{"formula": "SrPtF6", "sg": "Fm-3m", "xc": "DFT (LDA)", "volume [Å³/atom]": 19.2}
{"formula": "orthorhombic Ni5CoSi6", "sg": "Pmm2, orthorhombic", "xc": "DFT-HSE06", "volume [Å³/atom]": 11.2}
{"formula": "cubic GaMn3", "sg": "Fm-3m, cubic", "case": "at a pressure of 6 GPa", "xc": "DFT-PBEsol", "volume [Å³/atom]": 11.4}
{"formula": "NiCd3", "sg": "Pm-3m", "xc": "PET-OMat-S (machine-learned potential)", "volume [Å³/atom]": 18.2}
{"formula": "rhombohedral C4Si", "sg": "R3m, rhombohedral", "case": "uniaxial [0001] strain of +2.4%", "xc": "PET-MAD-S 1.6+D3(BJ) (machine-learned potential)", "volume [Å³/atom]": 7.6}
{"formula": "NbIrCuAl5", "sg": "P3m1", "xc": "DFT-PBEsol", "volume [Å³/atom]": 15.5}
{"formula": "tetragonal CClN", "sg": "I4mm, tetragonal", "case": "at a pressure of 4 GPa", "xc": "r2SCAN+D3(BJ)", "volume [Å³/atom]": 17.8, "expt.": "CClN (Pmmn) at ambient pressure: volume = 21.63 Å³/atom (diffraction)"}
{"formula": "orthorhombic SbSeI", "sg": "Pnma, orthorhombic", "case": "+2.25% equibiaxial strain in (001)", "xc": "rev-vdW-DF2", "volume [Å³/atom]": 32.9, "expt.": "unstrained SbSeI (Pnma): volume = 31.15 Å³/atom (diffraction)"}
{"formula": "monoclinic Pd3Ir3Fe", "sg": "Cm, monoclinic", "xc": "DFT-PBEsol", "remark": "not the ground state", "volume [Å³/atom]": 13.9}
{"formula": "hexagonal TlY2CsSe4", "sg": "P-6m2, hexagonal", "xc": "DFT-HSE06", "volume [Å³/atom]": 30.8}
{"formula": "cubic NbHfSrNaO6", "sg": "F-43m, cubic", "xc": "DFT-r2SCAN", "volume [Å³/atom]": 13.1}
{"formula": "orthorhombic AlHf3N2", "sg": "Immm, orthorhombic", "xc": "vdW-DF-cx", "volume [Å³/atom]": 14.7}
{"formula": "MoReTe4", "sg": "P-6m2", "xc": "rev-vdW-DF2", "volume [Å³/atom]": 25.5}
{"formula": "orthorhombic PbBaNCl", "sg": "Pmm2, orthorhombic", "case": "at a pressure of 3 GPa", "xc": "MACE-MPA-0 (machine-learned potential)", "volume [Å³/atom]": 26.6}
{"formula": "orthorhombic Ga2ZnCu", "sg": "Cmcm, orthorhombic", "xc": "HISS", "volume [Å³/atom]": 15.6}
{"formula": "monoclinic Ge2MnSe4", "sg": "C2/m, monoclinic", "case": "parallel spin alignment", "xc": "rev-vdW-DF2", "volume [Å³/atom]": 22.0}
{"formula": "tetragonal Ga3AgFe2", "sg": "P4/mmm, tetragonal", "case": "alternating spin-up and spin-down (110) planes", "xc": "DFT-r2SCAN", "volume [Å³/atom]": 14.0}
{"formula": "In2GeSTe2", "sg": "P3m1", "xc": "PET-MAD-S 1.6 (machine-learned potential)", "volume [Å³/atom]": 27.3}
{"formula": "trigonal Ga2TeS", "sg": "P-3m1, trigonal", "case": "P-3m1 site ordering, fraction of unlike pairs = 17%", "xc": "r2SCAN+D3(BJ)", "volume [Å³/atom]": 25.8}
{"formula": "trigonal Pt2HfP2", "sg": "P-3m1, trigonal", "xc": "rMS-RPBEl", "volume [Å³/atom]": 16.7}
{"formula": "rhombohedral Ga5Al2As4Bi3", "sg": "R3m, rhombohedral", "xc": "PET-OMAD-S (machine-learned potential)", "volume [Å³/atom]": 26.4}
{"formula": "monoclinic Ta2Ti3N4", "sg": "C2/m, monoclinic", "case": "at a pressure of 4 GPa", "xc": "BLYP", "volume [Å³/atom]": 11.2}
{"formula": "monoclinic Pt4NbSe10", "sg": "C2/m, monoclinic", "xc": "rev-vdW-DF2", "volume [Å³/atom]": 21.6}
{"formula": "tetragonal InCuPtHf", "sg": "P42/mmc, tetragonal", "xc": "PET-OMat-S (machine-learned potential)", "volume [Å³/atom]": 17.7}
{"formula": "monoclinic Ga2Li2S3Te", "sg": "C2, monoclinic", "xc": "PBEsol+D3(BJ)", "volume [Å³/atom]": 21.2}
{"formula": "tetragonal Ga5Ni2Pt2Ru", "sg": "P4mm, tetragonal", "case": "at a pressure of 2 GPa", "xc": "SevenNet-l3i5 (machine-learned potential)", "volume [Å³/atom]": 13.7}
{"formula": "cubic perovskite VCaO3", "xc": "optB88-vdW", "remark": "doubtful", "volume [Å³/atom]": 10.9}
{"formula": "monoclinic V2NbTaGeSi", "sg": "Pm, monoclinic", "xc": "DFT-PBEsol", "volume [Å³/atom]": 14.6}
{"formula": "tetragonal Li5NiTi2", "sg": "I4/mmm, tetragonal", "xc": "r2SCAN+rVV10", "volume [Å³/atom]": 15.1}
{"formula": "tetragonal CoFeRu4Sc6", "sg": "P4/mmm, tetragonal", "xc": "DFT-HSE06", "remark": "doubtful", "volume [Å³/atom]": 16.6}
{"formula": "rhombohedral Sn3Bi2Sb6", "sg": "R3m, rhombohedral", "case": "at a pressure of 1 GPa", "xc": "PET-MAD-S 1.6 (machine-learned potential)", "volume [Å³/atom]": 30.4}
{"formula": "tetragonal InNi2Pd", "sg": "P4/mmm, tetragonal", "xc": "DFT-PBEsol", "volume [Å³/atom]": 13.6}